Simulation summary

| crystal | space group | case | functional | remark | result | experiment |
|---|---|---|---|---|---|---|
| SiGe | P-4m2 | +1% biaxial strain in the (100) plane | DFT-PBEsol | - | strong optical absorption onset E_onset at 10 μm⁻¹ 1.778 eV; reflectance R at λ = 589 nm 47.92 %; index of refraction at 589 nm 5.141; absorption index k at 589 nm 1.333; index of refraction at 193 nm 0.705; absorption index k at 193 nm 2.551 | - |
| monoclinic In2MnS2Se2 | C2, no. 5 | spiral order, spins rotating in 120° steps | LDA+U | - | net magnetization 0.0 μB/atom | - |
| trigonal Co2IrTi3 | P-3m1, no. 164 | - | MACE-MPA-0 (machine-learned potential) | - | c44 28.64 GPa; Poisson's ratio (Hill) 0.401; aggregate compressional wave velocity V_P 5.066 km/s; aggregate shear-wave velocity V_S 2.058 km/s; Debye temperature from elastic constants 287.9 K | - |
| hexagonal RuCrTi2N4 | P-6m2, no. 187 | - | r²SCAN-L | - | N(E) within ~0.2 eV of E_F 0.673 states/eV per atom | - |
| orthorhombic AgPd4Re | Pmmm, no. 47 | - | MACE-MPA-0 (machine-learned potential) | - | formation energy 0.0 eV/atom | - |
| tetragonal Pd8IrCoNb2 | P-4m2, no. 115 | - | DFT (r2SCAN) | doubtful | N(E) within ~0.4 eV of E_F 0.676 states/eV per atom; spin polarization near the Fermi level -8.79 % | - |
| TaS2 | R-3m | - | DFT (LDA) | - | volume per atom 18 Å3/atom | TaS2 (Fmm2): volume = 35.06 Å³/atom (diffraction) |
| tetragonal Au2SnGeP4 | I-42m, no. 121 | - | LAK | - | N(E) within ~0.2 eV of E_F 0.378 states/eV per atom | - |
| tetragonal VLaO4 | - | uniaxial ε_[100] = +2%, ε_⊥ = 0 | SOGGA | doubtful | reciprocal of the direction-averaged inverse hole effective mass 1.462 m₀ | - |
| cubic AlLiCs2H6 | Fm-3m, no. 225 | - | HSE06+BSE | - | exciton binding energy (lowest direct state) 0.535 eV; reflectance R at λ = 589 nm 13.57 %; index of refraction at 589 nm 2.167 | - |
| tetragonal TiZr3Ba4O12 | P4/mmm, no. 123 | at 2 GPa | TPSS | doubtful | reciprocal of the direction-averaged inverse hole effective mass 1.415 m₀ | - |
| trigonal Sn2CaBa3O9 | P-3m1, no. 164 | biaxial ε_∥ = -2%, (10-10) plane | vdW-DF-C09 | - | N(E) within ~0.4 eV of E_F 0.816 states/eV per atom | - |